* Sr2Sb2O2S3 in C2/m: BEEF-vdW electron effective mass 0.40 m_e
* AlP in P42/mnm: SCAN+rVV10 volume 21.3 Å³/atom
* BeHg2Cd2S5 in Imm2: DFT (r2SCAN) formation energy -0.60 eV/atom
* Ag2PdPt5 in Amm2: DFT-PBEsol longitudinal speed of sound in a polycrystal 4.194 km/s, transverse speed of sound in a polycrystal 1.905 km/s, elastic Debye temperature 257.4 K
* Sc$_2$YAl$_2$N$_5$ in R3m, No. 160, -1.5% (0001) biaxial strain: hybrid DFT (HSE06) (remark: without LO-TO splitting) highest zone-center phonon 757 cm-1
* Li$_4$Rh$_4$PbSi$_3$ in I4mm, No. 107: DFT-PBEsol computed band gap 0.00 eV
* BC8 silicon, -1.6% (001) biaxial strain: GFN1-xTB (tight binding) volume 19.7 Å³/atom [experiment: unstrained Si (Ia-3): volume = 18.26 Å³/atom (diffraction)]
* InGaB$_2$N$_3$Sb in Cm, No. 8: DFT-PBEsol lowest optical phonon at the zone centre (negative if imaginary) 29.98 cm⁻¹